Computed values

We ran LDA on zinc blende Ga0.75Sc0.25N with B on 8.33% of the cation sites (stress-free, one quasi-random Ga32Sc12B4N48 cell) (remark: not checked against measurements) and found that its a lattice parameter is 4.484 angstrom.
When planar layered-hexagonal AlN, constrained flat (stress-free) is calculated with LDA, the a lattice parameter is 3.276 angstrom and the c-axis lattice parameter is 4.103 angstrom.
We ran LDA on layered hexagonal (held flat) Al0.83Sc0.17N with In on 4.17% of the cation sites (stress-free, one quasi-random Al38Sc8In2N48 cell) (remark: not checked against measurements) and found that its a lattice parameter is 3.359 angstrom and its c-axis lattice parameter is 4.214 angstrom.
When layered hexagonal GaN alloyed with Sc (33.3% of the cation sublattice), flat layers imposed (stress-free, one quasi-random Ga32Sc16N48 cell) is calculated with PBEsol, the a lattice parameter is 3.452 angstrom and the c-axis lattice parameter is 4.536 angstrom.
When hafnium-doped rocksalt Al0.67Sc0.33N, dopant site fraction 6.25%, compensating cation-vacancy site fraction 2.08% (stress-free, one quasi-random Al28Sc16Hf3N48 cell) is calculated with PBEsol (remark: not checked against measurements), the a lattice parameter is 4.252 angstrom.
When polar orthorhombic (Pca21) Hf0.5Zr0.5O2 ((001) film at -1% biaxial strain, one quasi-random Hf16Zr16O64 cell) is calculated with PBEsol (remark: not checked against measurements), the a lattice parameter is 5.190 angstrom, the cell parameter b is 4.984 angstrom and the c-axis lattice parameter is 5.090 angstrom.
We ran PBEsol on zinc blende Al0.75Sc0.25N with Ca on 2.08% of the cation sites and Zr on 2.08% of the cation sites (stress-free, one quasi-random Al34Sc12ZrCaN48 cell) (remark: not checked against measurements) and found that its a lattice parameter is 4.524 angstrom.
When anatase-type TiO2 with Ti-site co-doping by 2 Ga and 1 Mo per 16 formula units (lowest arrangement found, stress-free, space group P-4m2, the ideal anatase cell's axes a ≤ b) is calculated with PBEsol (remark: not checked against measurements), the unit cell parameter a is 3.764 angstrom, the unit-cell edge length b is 3.764 angstrom, the c-axis lattice constant is 9.659 angstrom and the V/f.u. is 34.22 Å³.
We ran LDA on layered hexagonal (held flat) AlN with Sc on 16.7% of the cation sites, with the dopants confined to every second basal plane (stress-free, Al40Sc8N48 cell) and found that its a lattice parameter is 3.344 angstrom and its c-axis lattice parameter is 4.171 angstrom.
We ran PBEsol on vacancy-compensated Ge-doped zinc-blende AlN (Ge on 12.5% and vacancies on 4.17% of cation sites) (stress-free, one quasi-random Al40Ge6N48 cell) (remark: not checked against measurements) and found that its a lattice parameter is 4.388 angstrom.
When layered hexagonal (held flat) AlN with Cr on 8.33% of the cation sites (stress-free, one quasi-random Al44Cr4N48 cell) is calculated with r2SCAN (remark: not checked against measurements), the a lattice parameter is 3.313 angstrom and the c-axis lattice parameter is 4.130 angstrom.
When HPd (Fm-3m) is measured, a = 4.09 Å. We ran PBEsol on HPd (Fm-3m, #225) (remark: the lattice has imaginary phonons at 295 K in one or more functionals) and found that its unit-cell parameter a is 4.072 angstrom.
When Zn and Hf co-doped wurtzite AlN (12.5% and 12.5% of cation sites, respectively) (stress-free, one quasi-random Al36Zn6Hf6N48 cell) is calculated with PBEsol (remark: not checked against measurements), the a lattice parameter is 3.199 angstrom and the c-axis lattice parameter is 5.019 angstrom.
Experimentally, C2La (I4/mmm) has a = 3.934, c = 6.572 Å (diffraction). When CaC2-type C2La is calculated with PBEsol, the unit-cell parameter a is 3.892 angstrom and the c-axis lattice parameter is 6.530 angstrom.
We ran r2SCAN+rVV10 on Al0.67Sc0.33N in the NaCl (B1) structure containing 16.7% yttrium on the metal sites (stress-free, one quasi-random Al24Sc16Y8N48 cell) (remark: not checked against measurements) and found that its a lattice parameter is 4.383 angstrom.
We ran r2SCAN on wurtzite GaN with Sc on 41.7% of the cation sites, with the dopants confined to every second basal plane (stress-free, Ga28Sc20N48 cell) and found that its a lattice parameter is 3.332 angstrom and its c-axis lattice parameter is 5.252 angstrom.
When Ca and Si co-doped wurtzite Al0.75Sc0.25N (2.08% and 2.08% of cation sites, respectively) (stress-free, one quasi-random Al34Sc12SiCaN48 cell) is calculated with r2SCAN (remark: not checked against measurements), the a lattice parameter is 3.230 angstrom and the c-axis lattice parameter is 5.033 angstrom.
When wurtzite AlN with Zr on 6.25% of the cation sites and compensating vacancies on 2.08% of the cation sites ((0001) film at +3% biaxial strain, one quasi-random Al44Zr3N48 cell) is calculated with LDA (remark: not checked against measurements), the a lattice parameter is 3.228 angstrom and the c-axis lattice parameter is 4.790 angstrom.
When ZrO2 (polar orthorhombic, No. 29) doped with Ca and W on 6.25% and 6.25% of the cation sites respectively (stress-free, one quasi-random Zr28Ca2W2O64 cell) is calculated with r2SCAN+rVV10 (remark: not checked against measurements), the a lattice parameter is 5.271 angstrom, the cell parameter b is 5.067 angstrom and the c-axis lattice parameter is 5.092 angstrom.
When vacancy-compensated Mg-doped Pca2₁ Hf0.5Zr0.5O2, Mg on 3.12% of cation sites and vacancies on 1.56% of O sites ((111) film at +1% biaxial strain, one quasi-random Zr16Hf15MgO63 cell) is calculated with LDA (remark: not checked against measurements), the a lattice parameter is 5.211 angstrom, the cell parameter b is 5.022 angstrom and the c-axis lattice parameter is 5.037 angstrom.
We ran PBEsol on Ce-doped polar orthorhombic (Pca2_1) ZrO2 with Ce on 12.5% of cation sites, the dopants filling adjacent cation planes normal to the polar phase's c axis in turn (stress-free, Zr28Ce4O64 cell) and found that its a lattice parameter is 5.288 angstrom, its cell parameter b is 5.107 angstrom and its c-axis lattice parameter is 5.125 angstrom.
We ran r2SCAN on La-substituted wurtzite GaN (16.7% cation-site substitution) ((0001) film at -3% biaxial strain, one quasi-random Ga40La8N48 cell) (remark: not checked against measurements) and found that its a lattice parameter is 3.222 angstrom and its c-axis lattice parameter is 5.461 angstrom.
We ran r2SCAN+rVV10 on zirconium-doped rocksalt GaN, dopant site fraction 18.8%, compensating cation-vacancy site fraction 6.25% (stress-free, one quasi-random Ga36Zr9N48 cell) (remark: not checked against measurements) and found that its a lattice parameter is 4.321 angstrom.
Experiment gives TeZr (Pnma) a = 7.391, b = 3.772, c = 6.943 Å (293 K, diffraction, on the paper's own axes). When MnP-type TeZr (axes b < c < a) is calculated with r2SCAN, the unit-cell parameter a is 7.427 angstrom, the cell parameter along the b axis is 3.815 angstrom and the c-axis lattice parameter is 6.999 angstrom.
We ran r2SCAN+rVV10 on Ga-substituted wurtzite Al0.67Sc0.33N (8.33% cation-site substitution) ((0001) film at 0% biaxial strain, one quasi-random Al28Sc16Ga4N48 cell) (remark: not checked against measurements) and found that its a lattice parameter is 3.266 angstrom and its c-axis lattice parameter is 5.021 angstrom.
We ran r2SCAN on vacancy-compensated Ca-doped Pca2₁ HfO2, Ca on 3.12% of cation sites and vacancies on 1.56% of O sites ((111) film at -3% biaxial strain, one quasi-random Hf31CaO63 cell) (remark: not checked against measurements) and found that its a lattice parameter is 5.182 angstrom, its cell parameter b is 4.986 angstrom and its c-axis lattice parameter is 5.035 angstrom.
When layered hexagonal (held flat) Al0.83Sc0.17N with Lu on 2.08% of the cation sites (stress-free, one quasi-random Al39Sc8LuN48 cell) is calculated with r2SCAN (remark: not checked against measurements), the a lattice parameter is 3.378 angstrom and the c-axis lattice parameter is 4.233 angstrom.
We ran LDA on a rock-salt MgO supercell with 2 of its 16 Mg atoms replaced by Ba (one quasi-random cell, stress-free, space group Fmm2, pseudocubic axes a ≤ b ≤ c) (remark: not checked against measurements; the rock-salt cell is partly reconstructed) and found that its unit cell parameter a is 4.121 angstrom, its unit-cell edge length b is 4.570 angstrom, its c-axis lattice constant is 4.570 angstrom, its V/f.u. is 21.50 Å³ and its largest deviation of α, β or γ from 90° is 2.2 °.
When polar orthorhombic (Pca21) ZrO2 with Ni on 6.25% of the cation sites and compensating vacancies on 3.12% of the O sites (stress-free, one quasi-random Zr30Ni2O62 cell) is calculated with HSE06 (remark: not checked against measurements), the a lattice parameter is 5.246 angstrom, the cell parameter b is 5.058 angstrom and the c-axis lattice parameter is 5.095 angstrom.
We ran LDA on AlN in the NaCl (B1) structure containing 50% indium on the metal sites (stress-free, one quasi-random Al24In24N48 cell) (remark: not checked against measurements) and found that its a lattice parameter is 4.365 angstrom.
We ran r2SCAN on a random diamond-cubic Si0.833Sn0.167 alloy and found that its a0 is 5.623 angstrom, its ⟨r_Si-Si⟩, mean bond length is 2.379 angstrom, its average Si-Sn bond length is 2.564 angstrom and its ⟨r_Sn-Sn⟩, mean bond length is 2.733 angstrom.
We ran PBEsol on non-centrosymmetric orthorhombic HfO2 (Pca2_1) with a cation-site La fraction of 12.5%, a compensating O-site vacancy fraction of 3.12% and dopant clustering on adjacent sites (stress-free, Hf28La4O62 cell) (remark: not checked against measurements; the polar phase is strongly distorted) and found that its a lattice parameter is 5.239 angstrom, its cell parameter b is 5.112 angstrom and its c-axis lattice parameter is 5.162 angstrom.